Computed values

crystal  symmetry  system  functional  remark  result  expt.
TaSiC2  P3m1, trigonal  -  GGA-PBE  -  electronic density of states near the Fermi level (within about 0.2 eV) 0.487 states/eV per atom; average v_F 3.292 10⁵ m/s  -
ScZnTlC2  P-4m2, tetragonal  -  rev-vdW-DF2  doubtful  electronic density of states near the Fermi level (within about 0.2 eV) 0.223 states/eV per atom  -
Hf3Zr4In  Pmm2, orthorhombic  -  LDA  -  electronic density of states near the Fermi level (within about 0.2 eV) 0.929 states/eV per atom  -
ordered CuSe0.5Te0.5  P-6m2, hexagonal  -  LDA  -  electronic density of states near the Fermi level (within about 0.2 eV) 0.509 states/eV per atom; average v_F 7.009 10⁵ m/s  -
Sn2GeSi  R3m  -3% uniaxial strain along [0001]  GGA-PBEsol  -  electronic density of states near the Fermi level (within about 0.2 eV) 0.184 states/eV per atom; energy relative to the unstrained structure 6.834 meV per atom; axial stress under uniaxial loading (tensile positive) -2.480 GPa  -
Ta2NbN3  Cm, monoclinic  biaxially strained by +2% in the (001) plane, cell otherwise fixed  GGA-PBEsol  -  electronic density of states near the Fermi level (within about 0.2 eV) 0.053 states/eV per atom; energy relative to the unstrained structure 21.27 meV per atom; mean in-plane stress σ_∥ (positive = tensile) 15.52 GPa  -
CaMnBi2  P4/nmm, tetragonal  -  GGA-PBEsol  not the ground state  electronic density of states near the Fermi level (within about 0.2 eV) 0.641 states/eV per atom; spin polarisation near the Fermi level -10.58 %; highest spin moment of any atom 3.548 μ_B  ordered moment 3.68 μB (single crystal, for Mn, 50 K, single-crystal neutron diffraction)
Ti6BSi2  P-62m  +3% biaxial strain in the (0001) plane  GGA-PBE  -  electronic density of states near the Fermi level (within about 0.2 eV) 0.635 states/eV per atom; energy relative to the unstrained structure 22.56 meV per atom; mean in-plane stress σ_∥ (positive = tensile) 7.870 GPa  -